monoclinic zinc tungstate, +1% [010] uniaxial strain by GGA-PBE → d_max from Zn to its first coordination shell 2.295 Å, ⟨ε⊥⟩ -0.267 %
GaAlN₂ [P3m1], biaxial ε∥ = -1%, (0001) plane by GLLB-SC → calculated energy gap 3.76 eV
AgH2N [I-4] by r²SCAN (remark: doubtful: it includes the strain energy of another functional's geometry) → E_form 0.15 eV per atom
In₃GaSe₃S [P3m1], biaxial ε∥ = -0.8%, (0001) plane by PET-OMAD-S+D3(BJ) (machine-learned potential) (remark: without LO-TO splitting) → highest-frequency Γ mode without LO–TO splitting 290 cm^-1
Sc₂InN₃ [Immm], biaxial ε∥ = -2.4%, (001) plane by GGA-PBEsol → d_max from N to its first coordination shell 2.326 Å, ε⊥ (normal to the (001) plane) 1.531 %
ZrGeTe4 [Cmc21] by PBE+D3(BJ) → atomic volume 28.1 Å³/atom [measured: volume = 29.04 Å³/atom (150 K, diffraction)]
K₄CrPtF₁₂ [R3̄m], biaxial ε∥ = +1.5%, (0001) plane by r²SCAN → atomic volume 15.6 Å³/atom
Na3LiS4 [P3m1], +1% biaxial strain in the (0001) plane by DFT-LDA → atomic volume 19.5 Å³/atom
indium bismuthide (InBi) [P4/nmm], biaxial ε∥ = +1%, (001) plane by GGA-PBE → electronic DOS in a window of about ±0.2 eV centered on the Fermi energy 0.305 states/eV per atom
IrNiSi [F4̄3m] by DFT-LDA → E_form -0.01 eV per atom
platinum dialuminide (PtAl₂) [P3̄m1] by PET-OMat-S (machine-learned potential) → lowest optical-branch frequency at the BZ center (negative for an imaginary mode) 113.2 cm^-1
Mg2SnGeO6 [Cm], +0.8% biaxial strain in the (100) plane by GGA-PBEsol → E(ε) − E(0) 0.802 meV per atom, average in-plane stress (tensile positive) 1.551 GPa
cubic perovskite calcium titanium oxide, at p = 16 GPa by r²SCAN → atomic volume 10.7 Å³/atom [measured: CaTiO3 (Pnma) at ambient pressure: volume = 11.18 Å³/atom (diffraction)]
Hf₂ZrNbO₈ [P4̄m2] by MACE-MPA-0 (machine-learned potential) → atomic volume 11.3 Å³/atom
sodium thioarsenite (Na₃AsS₃) [R3c] by vdW-DF-cx → E_form -0.98 eV per atom
hcp ruthenium metal [P6₃/mmc], biaxial ε∥ = +1%, (0001) plane by GFN1-xTB (tight binding) → atomic volume 14.3 Å³/atom [measured: unstrained Ru (P63/mmc): volume = 13.57 Å³/atom (diffraction)]
antifluorite rubidium selenide, (110) in-plane biaxial strain of +2.4%, no out-of-plane cell relaxation by GGA-PBE → calculated energy gap 1.68 eV
BiMn2SbO6 [R3], +1.5% biaxial strain in the (0001) plane by GGA-PBEsol → ε⊥ (normal to the (0001) plane) -1.174 %
ZrSSe [P3m1], on the lattice of SnSSe by PBE+D3(BJ) (remark: doubtful) → static k value 42.2
zinc(II) oxide (ZnO) [F4̄3m] by GGA-PBE → atomic volume 12.3 Å³/atom [measured: ZnO (P63mc): volume = 11.80 Å³/atom (diffraction)]
Ti₅WC₃ [Cm] by GGA-PBEsol → E_form -0.64 eV per atom
SnGe₃Se₂S₂ [Pm], biaxial ε∥ = -1.5%, (001) plane by rev-vdW-DF2 → electron effective mass m* 0.22 mₑ
cubic BTO [Pm3̄m], -1% [001] uniaxial strain by GW (G₀W₀@PBE) → calculated energy gap 3.02 eV [measured: unstrained BaTiO3 (Pm-3m): band gap = 3.41 eV (thermal gap from high-temperature equilibrium conductivity (above 600 C), conductivity minimum vs PO2)]
ScB₅N₆ [Cm] by DFT-LDA (remark: doubtful: it includes the strain energy of another functional's geometry) → E_form -1.67 eV per atom
PbGeSi₁₄ [P4̄2m] by MACE-MPA-0 (machine-learned potential) → lowest optical-branch frequency at the BZ center (negative for an imaginary mode) 65.46 cm^-1
Ir₅Ni₃Ge₄ [Pmm2], at p = 2 GPa by revPBE → electronic DOS in a window of about ±0.4 eV centered on the Fermi energy 0.577 states/eV per atom
NiAs-type IrSn [P63/mmc] by LDA (VWN) → electronic DOS in a window of about ±0.2 eV centered on the Fermi energy 0.406 states/eV per atom, ⟨vF⟩ 7.509 10⁵ m/s
silver tantalate (AgTaO₃) [R3c] by vdW-DF-C09 → E_form -2.22 eV per atom
antimony tribromide (SbBr₃) [C2/m], -2.4% [100] uniaxial strain by GW (G₀W₀@PBEsol) → calculated Eg (direct) 3.194 eV
InGaAlAs₃ [Cm] by PBE+D3 → E_form -0.36 eV per atom
LiBiI4 [C2/m] by HSE06@PBE → calculated energy gap 2.70 eV
InBAsP [Pmm2] by TPSS → atomic volume 19.1 Å³/atom